Simulation summary

r²SCAN predicts that GaZn2Sr2LiN4 in P21/m has a V/N of 13.2 Å³/atom.
r²SCAN gives NbAlLi2O4 in P63/mmc a V/N of 8.8 Å³/atom.
r²SCAN predicts that a (110)-oriented surface of AlCu4Sr in Cmmm has a specific surface energy of 1.01 J m-2.
r2SCAN+U+rVV10 predicts that cupric oxide in P-1 has a V/N of 10.0 Å³/atom. As measured, CuO (C2/c) has a volume of 9.85 Å³/atom (diffraction).
a learned potential, on slabs that it relaxed and DFT didn't predicts that pyrochlore Bi2Sr2O7 has a mean surface energy γ of the equilibrium morphology (slabs relaxed by ML force field, not by DFT) of 1.12 J m-2, a Wulff area fraction of the main facet family from slabs relaxed with a machine-learning potential but not with DFT of 44 %, an equilibrium crystal shape (ECS) flatness (slabs relaxed by ML potential, not DFT) of 1, a Wulff shape elongation (MLIP-relaxed slabs, no DFT relaxation) of 1 and a Wulff particle sphericity Ψ (surface slabs relaxed by a machine-learning force field, not DFT) of 0.98.
r²SCAN predicts that a (110)-oriented surface of Zn3Mg12TlSe16 in I-43m has an ionization potential (IP) of 5.47 eV.
r²SCAN gives Ti2La5O12 in C2/m a shear modulus of 51 GPa and an E-modulus of 136 GPa.
r²SCAN predicts that a (201)-oriented surface of ZrHf2Si2 in P4/mbm has a work function φ of 4.06 eV.
GGA-PBEsol predicts that a (111)-oriented surface of AuNi3N in Pm-3m has a work function φ of 5.50 eV.
r²SCAN predicts that V_Y^× in Os3WY2Si4 in C222 (Y-rich) has a formation enthalpy of 4.81 eV.
r2SCAN+rVV10 gives CsTeO2F in Cm a total magnetic moment per atom of 0.00 Bohr magnetons per atom.
r2SCAN+rVV10 predicts that Bi2O7Se in P21/c has an E_f of -0.88 eV/atom.
HSEsol gives CuAg3Na20Ge8Se28 in P2 a total magnetic moment per atom of 0.00 Bohr magnetons per atom.
HSE06 with spin-orbit coupling where it matters, at 300 K gives TlIrS2 in R-3m a m*_DOS,h (HSE06) of 1.92 mₑ.
HSE gives m-lithium zirconate a calculated band gap of 5.60 eV. Experiment gives it a smallest direct gap of 5.5 eV (powder, UV-vis diffuse reflectance).
r²SCAN predicts that Ti4Cu3LaO12 in Im-3 has a density of 5.70 g/cm3, an energy relative to the most stable decomposition products of 28 meV/atom, an energy of cohesion of 6.09 eV/atom and a DOS at EF of 0.28 per eV per atom.
r²SCAN predicts that the (40-1) surface of Gd2VO2Se2 in C2/m has a specific surface energy of 0.71 J m-2.
r²SCAN gives PtNi2V2 in Immm a bulk elastic modulus of 201 GPa.
r2SCAN+rVV10 predicts that Mg2In2Se5 in R3m has an E_f of -0.96 eV/atom.
r2SCAN+D4 gives GaGeH3CO3 in P-31c a density of 3.21 g/cm3 and an energy relative to the most stable decomposition products of 39 meV/atom.
r2SCAN+rVV10, against HSE06's band edges predicts that H_i in Pd3Tl2Se4 in Fmmm has a formation energy of interstitial H⁺ with the Fermi level at the valence band maximum of 0.90 eV.
DD-r2SCANH gives silica in I-42d an Eg^dir − Eg (DD-r2SCANH) of 0.00 eV.
r²SCAN predicts that Ni16Ca6Si7 in R3m has a shear modulus of 52 GPa and an E-modulus of 136 GPa.
r²SCAN predicts that a (110)-oriented surface of GaLiSiO4 in Imma (remark: may be polar) has a specific surface energy of 1.30 J m-2.
r²SCAN gives Ga3Co4Sc9 in P4/mmm a shear modulus of 54 GPa and an E-modulus of 132 GPa.
r²SCAN predicts that InGaF4 in Pnma has an E_f of -2.55 eV/atom.
r²SCAN gives ZrGaCl in P4/nmm a V/N of 20.0 Å³/atom.
r2SCAN+rVV10 predicts that a (10-11)-oriented surface of Bi3Th5 in P63/mcm has a work function φ of 3.28 eV.
HSE predicts that ordered BeSe0.75S0.25 in I-42m has a calculated smallest valence-to-conduction band separation at the same k-point of 3.56 eV, a density of 3.88 g/cm3 and an energy relative to the most stable decomposition products of 9 meV/atom.
r²SCAN gives Mn13Li8O32 in R32 a density of 4.03 g/cm3, an energy relative to the most stable decomposition products of 66 meV/atom, an energy of cohesion of 4.74 eV/atom and a DOS at EF of 0.19 per eV per atom.
r2SCAN+rVV10 predicts that WONF in Pnma has a V/N of 12.9 Å³/atom.
r²SCAN gives Hg2Sc5B8 in R-3m a density of 6.37 g/cm3, an energy relative to the most stable decomposition products of 30 meV/atom, an energy of cohesion of 5.47 eV/atom and a DOS at EF of 0.44 per eV per atom.